DFT results

With r²SCAN, we obtain for MgAg6Al3 (P21/m) a theoretical band gap of 0.00 eV. With r²SCAN, we obtain for Zr3La2Ge4 (Pnma) a magnetic moment of 0.20 μB per atom. With an estimate of Ce³⁺'s light (r²SCAN+U ΔSCF and a learned potential's force constants), we obtain for hexagonal barium aluminum oxide (P6_3) (remark: in a strongly distorted host) an estimated Stokes shift of Ce³⁺ of 0.17 eV and an estimated width of each of Ce³⁺'s two emission bands at 300 K of 166 meV. With r²SCANh, we obtain for Rb4BiAlI10O30 (C2) a volume of 17.4 Å³ per atom. Calculations on interstitial chlorine in uzonite (tetraarsenic pentasulfide) with the study of a defect (r²SCAN+rVV10, against HSE06's band edges) yield a defect's formation energy in mid-gap, under the growth that favours it of 1.30 eV and an interstitial's formation energy in mid-gap, from its element of 0.10 eV. Calculations on LiSmCu2P2 (P-3m1) with GGA-PBEsol yield an energy to lift an f electron into the empty bands, in the Hubbard-I limit of 5.8 eV. With r²SCAN, we obtain for the (10-11) surface of Pd3Se2 (R32) an adsorption energy of O by r2SCAN of 2.15 eV, an adsorption energy of OH by r2SCAN of 0.81 eV and an adsorption energy of O less that of OH by r2SCAN of 1.35 eV. With r²SCAN, we obtain for a (100)-oriented AuAgSe4 surface (P2_1/m) an ionization energy of 5.02 eV. Calculations on alpha-gallium sesquioxide (R-3c) with B3LYP yield a magnetic moment of 0.00 μB per atom. With r²SCAN, we obtain for a (0001)-oriented CoNi3O6 surface (R-3) a surface energy of 1.16 J/m². Calculations on a (11-20)-oriented Cd3Th surface (P6_3/mmc) with r²SCAN yield a surface energy of 0.98 J/m². Calculations on Ag2GaBSe4 (I-4) with r²SCAN+rVV10 yield a density of 5.88 g/cm³, an energy above competing phases of 24 meV/atom and a cohesive energy of 3.63 eV/atom. With r²SCAN, we obtain for interstitial S in Ti3GaC (Cmcm) (remark: with one C atom pushed out of its site, with the framework broken) a binding energy of one added S atom of -0.50 eV. Measurements on CdAg2GeS4 (orthorhombic, Pna2_1, Pna21) find a band gap of 2.32 eV. Calculations on CdAg2GeS4 (Pmn2_1) with HSE06+D3 yield a theoretical band gap of 1.87 eV. With r²SCAN, we obtain for cubic Laves phase Pt2La a density of 14.68 g/cm³, an energy above competing phases of 10 meV/atom, a cohesive energy of 6.25 eV/atom and a states at Fermi level of 0.30 per eV per atom. Calculations on MgAgAs-type PtLuSb with r²SCAN+rVV10 yield a theoretical least direct gap of 0.23 eV and a theoretical band gap with spin-orbit coupling of 0.00 eV.